Computed values

| Formula | Symmetry | lab value | Functional | Calculated smallest valence-to-conduction band gap at the same k-point [eV] |
|---|---|---|---|---|
| Li3Sb | Fm-3m | Li3Sb (Fm-3m): smallest direct gap = 3.1 eV (film, optical) | GW (G0W0 from PBE) | 3.366 |